Benchmark for CaScO(BO3) (Pnma)

### Volume
| source | value | notes |
|---|---|---|
| r²SCAN | 11.53 Å³/atom | calculated |
| expt. | 11.65 Å³/atom | 296 K, diffraction |